Simulation summary

When Rh2O3 [R-3c] (temperature: 300, grain: 20, mass of: O, mass: 40.0) is calculated with Boltzmann equation in r²SCAN, with O's mass set to 40, the share of κ_lat due to interband phonon tunnelling at 300 K (r2SCAN, Boltzmann equation, mass substitution on one element) is 1.00 %, the four-phonon scattering fraction for heat-carrying modes at 300 K from the Boltzmann transport equation with r2SCAN and an altered atomic mass for one element is 3.0 %, the phonon MFP at 50% κL accumulation at 300 K from the r2SCAN BTE with the atomic mass of one element modified is 72.9 nm, the κL along a at 300 K (BTE, r2SCAN, one element's mass modified) is 40.84 W/(m K), the κL along b at 300 K (r2SCAN, phonon BTE, modified mass for one element) is 40.84 W/(m K) and the r²SCAN Boltzmann transport lattice thermal conductivity κ_lat along c at 300 K with an artificial mass for one element is 46.75 W/(m K).

We ran DFT (r2SCAN) on the (40-3) surface of Th2CI3 [C2/m] and found that its work function is 3.61 eV.

We ran r²SCAN, for the best-conducting or the mean polarisation on pyrochlore Y2Mo2O7 and found that its energy of the lowest-lying plasmon mode for the most conducting or the mean polarization is 1.30 eV.

When Bi1 Ca2 Pd2 [Fdd2, #43] is calculated with r²SCAN, for the best-conducting or the mean polarisation (remark: above a zero of ε1 at 0.20 eV that is too damped to count), the energy of the lowest-lying plasmon mode for the most conducting or the mean polarization is 10.29 eV.

When Ba1 O6 Sb2 [P-31m, #162] is calculated with DFT (r2SCAN), the κL along a at 300 K (BTE, r2SCAN) is 10.65 W/(m K), the lattice thermal cond. κ_latt ∥ b (T = 300 K, r2SCAN, Boltzmann eq.) is 10.65 W/(m K), the c-axis lattice thermal conductivity at 300 K from the Boltzmann transport equation with r2SCAN is 3.94 W/(m K), the mean free path above which phonons carry half of the heat at 300 K (Boltzmann transport, r²SCAN) is 24.9 nm, the mean κ_lat at 300 K with no phonon–isotope scattering (r2SCAN phonon BTE) is 8.48 W/(m K) and the Γ_4ph/Γ_total of heat-carrying phonons at 300 K (r2SCAN, BTE) is 6.4 %.

When Ag1 Cu2 S4 Sb1 (211) [I-4, #82] is calculated with r²SCAN+rVV10, the surface energy σ is 0.50 J/m².

We ran hybrid DFT (HSE06) on In5P3S3 [Pmm2] and found that its smallest vertical energy difference, up to 5 eV, between the electron band and the next band near the conduction band edge in HSE06 is 1.10 eV.

When Co1 Li1 O4 P1 [Cc, #9] is calculated with r²SCAN+U, the maximum longitudinal piezoelectric coefficient d33 is 6.55 pC/N, the e33,max is 0.42 C/m2, the maximum effective transverse piezoelectric coefficient e31,f is 0.44 C/m2, the dh is 0.6 pC/N and the maximum shear piezoelectric coefficient is 11.1 pC/N.

We ran r²SCAN+rVV10 on Rb1 S3 Sb1 [P21, #4] and found that its mean atomic volume is 29.3 Å³/atom.

When Ba3 O1 Sb1 [Pm-3m, #221] is calculated with r²SCAN+rVV10, the theoretical density is 5.89 g/cm^3, the energy relative to the most stable decomposition products is 29 meV per atom, the cohesive energy per atom is 4.27 eV atom⁻¹ and the density of states at the Fermi level is 0.51 per eV per atom.

When Al3 B1 Ta5 [P63/mcm, #193] is calculated with DFT (r2SCAN), the net spin moment is 0.00 μ_B/atom.

Experimentally, GdVO4 (I41/amd) has a thermal conductivity of 12.3 W/(m K) (along c, 300 K, steady-state longitudinal heat flow). When zircon-type GdVO4 (temperature: 300) is calculated with Boltzmann equation in the hybrid HSE06 (remark: without scattering by spins), the mean phonon thermal conductivity at 300 K from Boltzmann transport with the HSE06 hybrid functional is 7.69 W/(m K), the smallest eigenvalue of κ_lat (HSE06, phonon BTE, T = 300 K) is 7.07 W/(m K) and the anisotropy factor κ_lat(max)/κ_lat(min) at T = 300 K from the BTE with the HSE06 hybrid functional is 1.26.